{"compound": "tetragonal TiTaWCo₉", "space_group": "P4mm", "method": "SevenNet-0 (machine-learned potential)", "K0 [GPa]": 210}
{"compound": "trigonal Cu₂GaScO₄", "space_group": "P3̄m1", "method": "PBEsol", "K0 [GPa]": 154}
{"compound": "trigonal VPtTe₄", "space_group": "P3̄m1", "method": "PET-OMat-S (machine-learned potential)", "K0 [GPa]": 35}
{"compound": "B2 VMn", "method": "PBEsol", "K0 [GPa]": 266}
{"compound": "tetragonal Ga₂PSb", "space_group": "P4̄m2", "system": "fixed In₂PSb cell", "method": "PET-OMat-S (machine-learned potential)", "K0 [GPa]": 17}
{"compound": "cubic TiNbFe₄", "space_group": "F4̄3m", "method": "SevenNet-0 (machine-learned potential)", "K0 [GPa]": 137}
{"compound": "cubic TaGe", "space_group": "Fm3̄m", "method": "PBEsol", "K0 [GPa]": 166}
{"compound": "rhombohedral Li₂BrI", "space_group": "R3m", "method": "PET-OMat-S (machine-learned potential)", "K0 [GPa]": 16}
{"compound": "inverse perovskite Sc₃AlN", "system": "fixed Sc₃InN cell", "method": "r2SCAN", "K0 [GPa]": 100}
{"compound": "cubic Sn₃N₄", "space_group": "I4̄3d", "method": "PBE", "K0 [GPa]": 82, "measured": "Sn3N4 (γ, spinel, Fd-3m): bulk modulus = 149 GPa (equation of state)"}
{"compound": "tetragonal Cu₄SbAs", "space_group": "P4mm", "method": "PET-MAD-S 1.6 (machine-learned potential)", "K0 [GPa]": 105}
{"compound": "trigonal RuIrCo", "space_group": "P3m1", "method": "PET-OMat-S (machine-learned potential)", "K0 [GPa]": 250}
{"compound": "tetragonal ZrO₂", "method": "LDA", "K0 [GPa]": 207, "measured": "ZrO2 (phase not stated): bulk modulus = 212 GPa"}
{"compound": "tetragonal Gd₂O₃", "space_group": "P4̄m2", "method": "PET-OMat-S (machine-learned potential)", "K0 [GPa]": 103, "measured": "Gd2O3 (cubic C-type, Ia-3): bulk modulus = 134 GPa (pressure derivative fixed at 4)"}
{"compound": "orthorhombic YTiCoNi", "space_group": "Pmc2₁", "method": "SevenNet-0 (machine-learned potential)", "K0 [GPa]": 109}
{"compound": "trigonal AlNbC₂", "space_group": "P3m1", "method": "PET-OMat-S (machine-learned potential)", "K0 [GPa]": 183}
{"compound": "cubic ZrAl₂", "space_group": "Fd3̄m", "method": "PBEsol", "K0 [GPa]": 120}
{"compound": "rhombohedral Zr₅C₂As₃", "space_group": "R3̄m", "method": "MACE-MPA-0 (machine-learned potential)", "K0 [GPa]": 151}
{"compound": "orthorhombic ZrGeO₄", "space_group": "Pmmm", "method": "rigid-ion Morse (force field)", "K0 [GPa]": 270, "measured": "ZrGeO4 (I41/a): bulk modulus = 238 GPa (high-pressure angle-dispersive powder X-ray diffraction)"}
{"compound": "trigonal PbGe₅C₂", "space_group": "P3m1", "method": "GFN1-xTB (tight binding)", "K0 [GPa]": 57}
{"compound": "B2 RhFe", "method": "PBEsol", "K0 [GPa]": 226}
{"compound": "cubic Li₃NbS₄", "space_group": "P4̄3m", "method": "PBE", "K0 [GPa]": 12}
{"compound": "orthorhombic HgSnSeTe", "space_group": "Ima2", "method": "SevenNet-0 (machine-learned potential)", "K0 [GPa]": 19}
{"compound": "anti-Ruddlesden-Popper Ca₄P₂O", "method": "r2SCAN+rVV10", "K0 [GPa]": 68}
{"compound": "monoclinic Pd₄SiGe₃", "space_group": "Pm", "method": "PET-OMat-S (machine-learned potential)", "K0 [GPa]": 127}
{"compound": "cubic Mg₃Bi", "space_group": "Pm3̄m", "method": "PET-OMAD-S (machine-learned potential)", "K0 [GPa]": 44}
{"compound": "rhombohedral HfSiC₂", "space_group": "R3m", "method": "PET-OMat-S (machine-learned potential)", "K0 [GPa]": 159}
{"compound": "cubic SrTiO₃", "method": "PBEsol", "K0 [GPa]": 185, "measured": "bulk modulus = 179 GPa"}
{"compound": "YScN2", "space_group": "P4/mmm", "method": "LDA", "K0 [GPa]": 200}
{"compound": "alpha-Cr", "method": "LDA", "K0 [GPa]": 306, "measured": "bulk modulus = 160 GPa (298 K)"}
{"compound": "cubic CoCdCr₄O₈", "space_group": "F4̄3m", "method": "PET-OMat-S (machine-learned potential)", "remark": "not the ground state", "K0 [GPa]": 160}
{"compound": "TaSiC2", "space_group": "P3m1", "method": "PET-OMat-S (machine-learned potential)", "K0 [GPa]": 191}